1. fcc nickel: PET-OMat-S (machine-learned potential) atomic volume 11 Å3/atom [experiment: volume = 10.94 Å³/atom (diffraction)]
2. gallium aluminum oxide (GaAlO3) (R3): PET-OMat-S (machine-learned potential) atomic volume 10 Å3/atom
3. Ta2O5 (C2/m): PBE (remark: doubtful) orientationally averaged effective hole mass (harmonic average) 1.298 mₑ
4. CuZr (Pm-3m): revPBE (remark: doubtful) highest spin magnetic moment among all atomic sites 0.201 μB
5. ReCu2Cl6 (R-3): r2SCAN+rVV10 (remark: not the ground state; doubtful) me* 1.58 mₑ
6. hafnium silicon telluride, free-standing 2D crystal: WC workfunction 4.7 eV
7. Al2AsSb (R3m), (11-20)-plane biaxial strain: +2%, cell clamped out of plane: PBE lowest zone-center optical phonon frequency (negative if imaginary) 62.73 1/cm
8. Ge2Si (I-4m2), biaxially strained by +1% in the (001) plane: LDA (remark: without LO-TO splitting) highest phonon wavenumber at q = 0 (without LO–TO splitting) 397 1/cm
9. NbTa (Pm-3m): LDA B0 206 GPa
10. hexagonal BaBr2 (P-62m): PBEsol B0 32 GPa [experiment: BaBr2 (Pnma): bulk modulus = 38.6 GPa]
11. PTaO4 (Cmmm): PBEsol B0 281 GPa
12. Ge2TeSe (P4/mmm): rev-vdW-DF2 ρ_calc 5.906 g/cm3, mean distance to the closest neighbouring atom 2.913 Å, lattice parameter a 4.120 Å, c-axis length 5.826 Å, Ge-site bond length averaged over the 6 nearest neighbours 2.913 Å